Computed values

We ran LDA on tetragonal LaBiAl2O6 (lanthanum bismuth aluminum oxide) (space group P42/mcm) (-3% biaxial (001) strain at constant perpendicular cell length) and found that its calculated band gap Eg is 2.7 eV. We ran GFN1-xTB (tight binding) on Ga6PAs5 (space group Cm) (-2.25% biaxial strain in the (001) plane) and found that its strain energy is 9.284 meV atom⁻¹ and its mean in-plane normal stress in the tension-positive convention is -2.945 GPa. We ran PBEsol on rhombohedral Si5C3Ge2 (space group R3m) (pressure: 10 GPa) and found that its length of lattice vector a is 2.978 Å, its c lattice constant is 49.26 Å, its crystallographic density Dx is 4.238 g cm⁻³, its ⟨dNN⟩ is 2.030 Å, its smallest first-neighbour distance of germanium is 2.393 Å and its longest Ge bond length in the first coordination shell is 2.978 Å. When tetragonal tungsten disilicide (space group I4/mmm) (-2.4% biaxial (001) strain at constant perpendicular cell length) is calculated with PBE, the density of states N(E) averaged over approximately EF ± 0.2 eV is 0.093 states/eV per atom, the strain energy is 28.30 meV atom⁻¹ and the mean in-plane normal stress in the tension-positive convention is -14.52 GPa. When ZnSe (zinc selenide) is calculated with LDA (VWN), the calculated Eg (direct) is 1.098 eV. In experiments on it, the band gap is 2.58 eV (sphalerite, at Γ). We ran HSE06@PBE on monoclinic K2HfF6 (potassium hexafluorohafnate) (space group C2/c) (+2% biaxial (001) strain at constant perpendicular cell length) and found that its calculated band gap Eg is 9.1 eV. We ran PBEsol on monoclinic ordered In0.5Ga0.5N (space group Cm) (uniaxial strain ε = -1% along [001]) and found that its strain energy is 0.782 meV atom⁻¹ and its uniaxial stress (tension positive) is -1.787 GPa. When orthorhombic ordered Zr0.5Ti0.5H (space group Pmmm) (+2% biaxial strain parallel to (010)) is calculated with PBEsol, the density of states N(E) averaged over approximately EF ± 0.2 eV is 0.583 states/eV per atom, the Fermi velocity averaged over the Fermi surface is 2.778 10⁵ m/s, the strain energy is 6.394 meV atom⁻¹ and the mean in-plane normal stress in the tension-positive convention is 4.440 GPa. We ran PBEsol on rhombohedral ordered In0.4Ga0.2Al0.4N (space group R3m) (+1.2% biaxial strain parallel to (0001)) and found that its mean atomic volume is 13 Å³/atom. When orthorhombic CuAuSn8 intermetallic (space group C222) is calculated with PBEsol, the mean atomic volume is 25 Å³/atom. We ran BLYP on hexagonal WC (space group P-6m2) and found that its mean atomic volume is 11 Å³/atom. Experiment gives it a volume of 10.38 Å³/atom (300 K, diffraction). We ran PBE on a 2D sheet of Hf2ZrS6 (hafnium zirconium sulfide) (biaxially strained in plane by +1.5%) and found that its E_vac − E_CBM is 5.1 eV. When hexagonal Nb5P6 (niobium phosphide) (space group P63/mcm) (+1.5% biaxial strain parallel to (0001)) is calculated with rVV10, the density of states N(E) averaged over approximately EF ± 0.4 eV is 0.533 states/eV per atom, the strain energy is 4.806 meV atom⁻¹ and the mean in-plane normal stress in the tension-positive convention is 2.995 GPa. We ran PBE+D3(BJ) on rhombohedral ordered GaTe0.5Se0.5 (space group R3m) and found that its mean atomic volume is 27 Å³/atom. When hexagonal MoCu5 intermetallic (space group P6322) is calculated with PET-MAD-S 1.6 (machine-learned potential), the polycrystalline shear modulus in the Voigt-Reuss-Hill approximation is 51.42 GPa, the Hill-averaged Young's modulus is 139.7 GPa, the C11 is 261.2 GPa, the C12 is 149.1 GPa, the C13 is 91.33 GPa and the C33 is 292.8 GPa. When monoclinic InGaTe3 (indium gallium telluride) (space group Cm) is calculated with PET-MAD-S 1.6 (machine-learned potential) (remark: doubtful: it relaxed to a cell whose proportions differ from the given one's by over 8%), the mean atomic volume is 32 Å³/atom. We ran HSE06 on a 2D sheet of SnSe2 (tin diselenide) and found that its VBM depth below vacuum is 6.6 eV. When trigonal Ga2Al2N3Sb (space group P3m1) is calculated with PET-OMat-S (machine-learned potential), the polycrystalline shear modulus in the Voigt-Reuss-Hill approximation is 41.40 GPa, the Hill-averaged Young's modulus is 108.8 GPa, the C11 is 216.5 GPa, the C12 is 87.28 GPa, the C13 is 29.44 GPa and the C33 is 173.6 GPa. When orthorhombic TaW2MoN4 (tantalum tungsten molybdenum nitride) (space group Amm2) is calculated with BLYP, the density of states N(E) averaged over approximately EF ± 0.2 eV is 0.444 states/eV per atom. We ran PBEsol on orthorhombic ordered AgCl0.6I0.4 (space group Immm) and found that its longest Cl bond length in the first coordination shell is 2.859 Å. When monoclinic ordered Ta0.5Nb0.5SbO5 (space group Pm) is calculated with PBEsol+U, the hole conductivity effective mass (directional harmonic mean) is 1.859 m_e. When tetragonal Co4FePt3 intermetallic (space group I4/mmm) is calculated with PBEsol (remark: doubtful), the near-EF spin polarization is -70.94 %. When orthorhombic ordered Sn0.25Si0.75O2 (space group Immm) is calculated with PBE, the calculated Eg (direct) is 3.288 eV. We ran LDA on orthorhombic Ag5NiSn2 intermetallic (space group Pmm2) (pressure: 3 GPa) and found that its length of lattice vector a is 4.560 Å, its unit-cell parameter b is 5.636 Å, its c lattice constant is 5.057 Å, its crystallographic density Dx is 10.68 g cm⁻³, its ⟨dNN⟩ is 2.749 Å and its smallest first-neighbour distance of tin is 2.679 Å. When tetragonal AuIn intermetallic (space group P4/mmm) (initial space group P4/mmm) is calculated with PBE, the C13 is 61.77 GPa, the C33 is 105.0 GPa, the C44 is 6.97 GPa, the ν (Hill average) is 0.450, the vL (polycrystal) is 2.566 km/s and the polycrystalline transverse sound velocity is 0.776 km/s. When a sheet of TaWTe4 (+2% biaxial strain in its plane) is calculated with LDA+SOC, the density of states N(E) averaged over approximately EF ± 0.2 eV is 0.640 states/eV per atom. When hexagonal CsInCl3 (cesium indium chloride) (space group P63/mmc) is calculated with PET-OMat-S (machine-learned potential), the E_f is -1.5 eV per atom. We ran rev-vdW-DF2 on Mo2SeTe3 (space group P21/m) (+2.25% shear strain between [001] and [010]) and found that its density of states N(E) averaged over approximately EF ± 0.4 eV is 0.366 states/eV per atom, its strain energy is 0.749 meV atom⁻¹ and its shear stress σs is 0.429 GPa. We ran PBE on tetragonal Pd3Ni3Mn2N2 (palladium nickel manganese nitride) (space group P4mm) ([001] axis strained by +1.6%, remaining dimensions unchanged) and found that its density of states N(E) averaged over approximately EF ± 0.2 eV is 0.664 states/eV per atom, its near-EF spin polarization is -42.92 %, its largest local spin magnetic moment μ_spin is 4.198 μ_B, its strain energy is 2.209 meV atom⁻¹ and its uniaxial stress (tension positive) is 3.581 GPa. We ran HSEsol on cubic ordered Ba0.5Ca0.5TiO3 (space group Fm-3m) and found that its calculated band gap Eg is 3.3 eV. We ran PBEsol on HfNbSi2C4 (space group P3m1) (-0.75% uniaxial strain along [0001]) and found that its average lateral strain is 0.240 %. We ran PBEsol on orthorhombic TlY2CuS4 (thallium yttrium copper sulfide) (space group Cmcm) and found that its lowest zone-center optical phonon frequency (negative if imaginary) is 24.43 1/cm.